{"formula": "Hf2TiSe4Te2", "sg": "P3m1", "case": "+4.5% shear strain between [11-20] and [0001]", "xc": "rVV10", "remark": "without LO-TO splitting", "highest zone-center phonon [cm-1]": 265}
{"formula": "CsLiSe", "sg": "P4/nmm, No. 129", "xc": "LDA", "remark": "without LO-TO splitting", "highest zone-center phonon [cm-1]": 359}
{"formula": "SrZn3", "sg": "R-3m, No. 166", "xc": "PET-OMat-S (machine-learned potential)", "remark": "without LO-TO splitting", "highest zone-center phonon [cm-1]": 186}
{"formula": "V2SiMoC4", "sg": "P3m1", "xc": "r2SCAN", "density [g/cm³]": 4.959, "mean distance to the nearest neighbour [Å]": 1.918, "lattice constant a [Å]": 3.146, "lattice constant c [Å]": 10.71, "mean distance from the V site to its 4 nearest neighbours [Å]": 1.950}
{"formula": "Ca2BiSbO6", "sg": "R-3, No. 148", "xc": "HSE06", "formation energy [eV/atom]": -2.0}
{"formula": "NbFe2In", "sg": "Fm-3m, No. 225", "case": "(110) biaxial strain, ε = +1%", "xc": "OFR2", "volume [Å³/atom]": 14}
{"formula": "Pt2B", "sg": "P4/mmm, No. 123", "xc": "r2SCAN", "volume [Å³/atom]": 13}
{"formula": "SrCaCdTeO6", "sg": "Cm, No. 8", "xc": "HSE06", "lowest optical phonon at the zone centre (negative if imaginary) [cm⁻¹]": 46.18}
{"formula": "CsRbSb2F8", "sg": "C2, No. 5", "xc": "TASK", "remark": "doubtful", "hole mass (harmonic mean over directions) [m_e]": 7.401}
{"formula": "Ca4Pd4ZnAg", "sg": "C2/m, No. 12", "xc": "LDA", "density of states within about 0.4 eV of the Fermi level [states/eV per atom]": 0.384}
{"formula": "BeAg2SnTe4", "sg": "I-4", "xc": "SOGGA", "formation energy [eV/atom]": -0.1}
{"formula": "LaCuOSe", "sg": "P4/nmm, No. 129", "xc": "LDA", "calculated smallest direct gap [eV]": 1.340, "measured": "band gap 2.8 eV (powder, diffuse reflectance absorption edge)"}